fcc Ga / PBE / DOS near E$_{F}$ (about ±0.2 eV): 0.387 states/eV per atom / average electron speed at the Fermi level: 15.89 10⁵ m/s
PtSn4 [Ccce], -0.75% biaxial strain in the (001) plane / PBEsol / DOS near E$_{F}$ (about ±0.2 eV): 0.332 states/eV per atom / strain-induced change in total energy: 1.012 meV atom⁻¹ / average of the two in-plane principal stresses (tension taken as positive): -0.880 GPa
BAlAsSb [P3m1] / revPBE / DOS near E$_{F}$ (about ±0.2 eV): 0.224 states/eV per atom / average electron speed at the Fermi level: 4.524 10⁵ m/s
wurtzite GaAs, -2.25% strain along the [11$\bar{2}$0] axis, no transverse cell relaxation / LDA / CBM effective mass: 0.04 m_0 [experiment: unstrained GaAs (zinc blende, F-43m): electron mass = 0.067 m_e (literature value)]
WSSe, 2D slab, biaxially strained in plane by -1.6% / LDA / theoretical energy band gap: 1.77 eV
Ga$_{7}$P$_{4}$As$_{3}$ [R3], +0.5% biaxial strain parallel to (0001) / GFN1-xTB (tight binding) / V/N: 23.2 A^3/atom
ZrGeO$_{4}$ [R$\bar{3}$m], shear strain of +2.4% between the [1$\bar{1}$00] and [0001] directions / PET-MAD-S 1.6 (machine-learned potential) / strain-induced change in total energy: 0.331 meV atom⁻¹ / σ$_{shear}$: 0.356 GPa
ZrGeSiO$_{6}$ [P2] / rigid-ion Morse (force field) / V/N: 19.0 A^3/atom
ScCu [Pm-3m], on the lattice of ScAg / PBE / bulk modulus: 41 GPa
elpasolite (K$_{2}$NaAlF$_{6}$) / WC (remark: doubtful) / directionally averaged hole effective mass (harmonic mean): 3.504 m_0
trigonal Se [P3$_{1}$21], +1% biaxial strain parallel to (0001) / r²SCAN+D3(BJ) (remark: without LO-TO splitting) / highest Γ-point phonon frequency: 238 cm⁻¹ [experiment: unstrained Se (trigonal, P3121): highest zone-centre phonon = 233 cm⁻¹ (vibrational spectroscopy)]
Co$_{2}$NiSi$_{6}$ [I4/mmm], +2% biaxial strain parallel to (001) / GFN1-xTB (tight binding) / strain-induced change in total energy: 4.535 meV atom⁻¹ / average of the two in-plane principal stresses (tension taken as positive): 2.443 GPa
CuZn [Pm$\bar{3}$m], lattice fixed to that of AuZn / PBEsol (remark: without LO-TO splitting) / highest Γ-point phonon frequency: 115 cm⁻¹
cubic SrSnO3 [Pm-3m] / rigid-ion Morse (force field) / V/N: 13.5 A^3/atom [experiment: SrSnO3 (Pnma): volume = 13.07 Å³/atom (diffraction)]
Bi$_{2}$TiFeO$_{6}$ [Amm2], ε$_{biax}$ = -4.5% in the (001) plane, all other strains zero / PBE / mean nearest-neighbour distance: 1.924 angstrom / shortest Ti–neighbor distance in the first coordination shell: 1.813 angstrom / longest Ti–X distance (X = first-shell neighbor): 1.857 angstrom
Th$_{2}$In [I4/mcm] / optB88-vdW / DOS near E$_{F}$ (about ±0.2 eV): 1.083 states/eV per atom
ordered SrHf$_{0.5}$Ti$_{0.5}$O$_{3}$ [P4/m], +1.5% biaxial strain parallel to (001) / PBE / V/N: 13.4 A^3/atom
Ga$_{2}$InBi$_{3}$ [P$\bar{3}$m1] / r2SCAN / DOS near E$_{F}$ (about ±0.2 eV): 0.460 states/eV per atom
TiO$_{2}$ [P4$_{2}$/nmc], lattice fixed to that of HfO$_{2}$ / GW (G0W0 from PBE) / theoretical energy band gap: 2.92 eV [experiment: unstrained TiO2 (phase not stated): band gap = 3.05 eV (above 800 K)]
KLiHfN$_{2}$ [P$\bar{4}$m2] / PET-OMat-S (machine-learned potential) / bulk modulus: 59 GPa
ordered Al$_{0.5}$Ga$_{0.5}$N [P3m1], -2% biaxial strain parallel to (11$\bar{2}$0) / r2SCAN / theoretical energy band gap: 3.53 eV
Al$_{3}$NP$_{2}$ [P3m1] / PBE / elastic constant C$_{44}$: 44.35 GPa / ν$_{H}$: 0.290 / calculated Vickers hardness (empirical relation): 7.189 GPa / longitudinal sound velocity v$_{l}$ (polycrystalline): 7.981 km/s / shear sound speed (polycrystalline): 4.340 km/s / Θ$_{D}$ (elastic): 558.7 K
Ti$_{2}$CN [P4/mmm] / SevenNet-l3i5 (machine-learned potential) / elastic constant C$_{44}$: 152.5 GPa
chalcopyrite CuInSe$_{2}$ [I$\bar{4}$2d], shear strain of +2.25% between the [100] and [001] directions / PBEsol / strain-induced change in total energy: 1.204 meV atom⁻¹
AuZn [Fd$\bar{3}$m], lattice fixed to that of LiZn / r2SCAN / lowest q = 0 optical phonon frequency ν$_{opt}$ (minus sign if imaginary): 140.7 cm⁻¹
cubic CsHgCl$_{3}$ [Pm$\bar{3}$m], +1.5% [110] uniaxial strain / PBEsol+D3 / strain-induced change in total energy: 0.799 meV atom⁻¹ / uniaxial stress σ (positive in tension): 0.579 GPa
Pd2V4O9F2 [C2/m] / PBE+U / magnetic moment: 0.20 μB/atom
Ni$_{3}$PSn$_{2}$Cl [R3m], -2% [11$\bar{2}$0] uniaxial strain / PET-OMat-S (machine-learned potential) / V/N: 16.7 A^3/atom
LuCo$_{6}$Ge$_{6}$ [P6/mmm] / PBE / theoretical energy band gap: 0.00 eV
Cs4BiTaCl12 [P-3m1] / PBE / E$_{f}$: -1.64 eV per atom
GeTi$_{5}$C$_{5}$Sn [Cm] / MACE-MPA-0 (machine-learned potential) / bulk modulus: 178 GPa
CoAl [P$\bar{6}$m2] / PET-OMat-S (machine-learned potential) / lowest q = 0 optical phonon frequency ν$_{opt}$ (minus sign if imaginary): 228.0 cm⁻¹